We ran r²SCAN on Sb4Se3Te3 [Pm] (remark: doubtful: the gap is so narrow that the bands may be inverted) and found that its hole effective mass (harmonic mean over directions) is 0.067 m0.

We ran PET-OMat-S (machine-learned potential) on the neutral point defect As_Ga in Ga2AlAs3 [Cm] (referenced to the elemental phases, 30 atoms per supercell, biaxial ε_∥ = -1% in (001)) and found that its ΔE_f is 1.95 eV.

When Fe2CoMn [P4/mmm] is calculated with GGA-PBEsol, the net spin moment is 1.84 μB/atom.

When a slab cut parallel to the (111) plane of Ir2P (approximately 10 Å thick, with Co on the outermost Ir sites) is calculated with GGA-PBE, the E_vac − E_F is 4.22 eV.

When a (0001)-oriented surface of quartz (SiO2) [P3_121] (slab thickness = 9.1 Å) is calculated with GGA-PBEsol, the EA is 4.69 eV. Measurements on SiO2 (amorphous) find an electron affinity of 0.9 eV (298 K).

We ran GGA-PBE on an ordered Ga0.75Al0.25As(010) slab [Cm] (slab thickness = 5.9 Å) and found that its EA is 4.37 eV.

We ran PET-OMat-S (machine-learned potential) on the neutral point defect V_P (site 3 of 3) in NaGe3P3 [Pmc2_1] (28-atom cell, chemical potentials of the pure elements) (remark: doubtful: the cell, or its vacuum, may be too small for this result) and found that its ΔE_f is 1.55 eV.

When Ga3AlP3Sb [Pmm2] is calculated with HSE06@PBE, the theoretical band gap is 1.16 eV.

We ran r²SCAN on MgZnO2 [Pmc21] and found that its lattice parameter a is 3.265 angstrom, its unit-cell edge length b is 5.614 angstrom and its lattice parameter c is 5.153 angstrom.

We ran HSE06@PBE on a nanosheet of PbBr2 [Cmce] (2 monolayers) and found that its EA is 4.00 eV.

We ran GGA-PBE on ThCr2Si2-type BaPd2As2 and found that its lattice parameter a is 4.523 angstrom, its lattice parameter c is 10.64 angstrom, its crystal density is 7.627 g/cm³, its mean NN distance is 2.769 angstrom and its shortest interatomic distance d_min is 2.589 angstrom. Experimentally, it has a = 4.489, c = 10.322 Å (ThCr2Si2-type tetragonal, single crystal, 300 K, powder X-ray diffraction).

When a LaRhSi3(100) slab [I4mm] (slab thickness = 8.6 Å) is calculated with GGA-PBEsol, the density of states N(E) averaged over approximately E_F ± 0.2 eV is 0.465 states/eV per atom.

When the (001) surface of C49 TiSi2 [Cmcm] (8.9 Å film) is calculated with GGA-PBE, the specific surface energy is 1.60 J m⁻².

When a neutral Zn-on-Li antisite (site 4 of 4) in Li4Rh2ZnPb [R3m] (32-atom cell, from the pure elements) is calculated with DFT-LDA (remark: doubtful: it includes the strain energy of another functional's geometry), the ΔE_f is -0.18 eV.

We ran DFT-LDA on the point defect Ga_Sn in SnO [Pmmn] (-1.6% equibiaxial strain parallel to (100), Ga doping level 25%) and found that its density of states N(E) averaged over approximately E_F ± 0.4 eV is 0.185 states/eV per atom.

When a Ca2SrPBi(110) slab [P4/mmm] (slab thickness = 9.2 Å) is calculated with GGA-PBE, the EA is 3.39 eV.

We ran GGA-PBEsol on the neutral point defect V_Mg (site 1 of 3) in Mg3Zn4S6Se [P1] (simulation box of 28 atoms) and found that its average nearest-neighbor outward relaxation at the defect site is -0.031 angstrom and its max. displacement of host atoms is 0.181 angstrom.

We ran GGA-PBEsol on ordered PdSi0.25Ge0.75 [Pm] and found that its Si–neighbour distance averaged over the 8 closest atoms is 2.604 angstrom and its Ge–neighbour distance averaged over the 8 closest atoms is 2.646 angstrom.

When a neutral O vacancy (next to 2 Ir and 1 Ti) in WTiIr2O8 [Immm] (24-atom cell) is calculated with r²SCAN, the density of states N(E) averaged over approximately E_F ± 0.4 eV is 0.307 states/eV per atom.

We ran MACE-MPA-0 (machine-learned potential) on MgSiO3 [R32] and found that its elastic stiffness coefficient c44 is 117.6 GPa, its Γ-point frequency of the computational cell's topmost phonon branch is 809.8 cm⁻¹, its VRH Poisson's ratio is 0.260, its longitudinal sound speed in the polycrystalline material is 9.837 km/s, its isotropic aggregate V_S is 5.600 km/s and its elastic-constant Debye temperature T_D is 893.3 K. When MgSiO3 (Pnma) is measured, the transverse speed of sound is 6.49 km/s (polycrystal, Brillouin scattering). When MgSiO3 (enstatite, Pbca) is measured, the Debye temperature is 734 K (298 K, from elastic constants). When MgSiO3 (orthorhombic) is measured, the Poisson's ratio is 0.216 (single crystal, 298 K, Hill average from single-crystal elastic constants, Brillouin scattering). When MgSiO3 (perovskite, Pnma) is measured, the longitudinal speed of sound is 10.94 km/s (298 K, isotropic average).

We ran GGA-PBE on ZrMoN2 [P-6m2] and found that its lattice parameter a is 3.658 angstrom and its lattice parameter c is 4.462 angstrom.

When the (10-10) surface of MoCrC2 [P-3m1] (9.7 Å film) is calculated with rev-vdW-DF2 (remark: doubtful: it includes the strain energy of another functional's geometry), the specific surface energy is 2.59 J m⁻².

When CoAl [R-3m] is calculated with DFT-LDA, the density of states N(E) averaged over approximately E_F ± 0.2 eV is 0.918 states/eV per atom, the Fermi-surface average of v_F is 3.268 10⁵ m/s, the spin polarization near the Fermi level is -44.34 % and the maximum spin magnetic moment on a single atom is 0.739 μ_B.

When Cu3VSeS3 [R3m] is calculated with GGA-PBE, the longitudinal sound speed in the polycrystalline material is 4.160 km/s, the isotropic aggregate V_S is 2.398 km/s and the elastic-constant Debye temperature T_D is 289.1 K.